Calculated properties

tetragonal AgSrTeF [P4/nmm, no. 129] was studied in PBEsol, where its bulk modulus K equals 54 GPa.
Within MACE-MPA-0 (machine-learned potential), tetragonal SrTe3 [P-42_1m, no. 113] is found to have a bulk modulus K of 30 GPa.
Within r2SCAN, tetragonal Li3AuCa [I4mm, no. 107] is found to have a bulk modulus K of 22 GPa.
rhombohedral ZnHg2MgTe4 [R3m, no. 160] was studied in PBEsol, where its bulk modulus K equals 42 GPa.
CeOI2 [R3m] was studied in rev-vdW-DF2, where its bulk modulus K equals 39 GPa.
Within PET-OMat-S (machine-learned potential), tetragonal Cu3Ag2Co2 [I4mm, no. 107] is found to have a bulk modulus K of 131 GPa.
orthorhombic Nb6WTa5 [Immm, no. 71] was studied in SevenNet-l3i5 (machine-learned potential), where its bulk modulus K equals 193 GPa.
Within r2SCAN, cubic CoRhMnSi [F-43m, no. 216] is found to have a bulk modulus K of 222 GPa.
cubic Rh4VMn3 [Im-3m, no. 229] was studied in PET-OMat-S (machine-learned potential), where its bulk modulus K equals 147 GPa.
trigonal Zn2CdO3 [P3m1, no. 156] was studied in PBEsol, where its bulk modulus K equals 125 GPa.
Within PET-MAD-S 1.6 (machine-learned potential), rock salt GaTe is found to have a bulk modulus K of 55 GPa. Experiment gives GaTe (C2/m) a bulk modulus of 30 GPa (lattice constants under pressure).
Within EAM (force field), trigonal Pt4Co3Fe3 [P3m1, no. 156] is found to have a bulk modulus K of 200 GPa.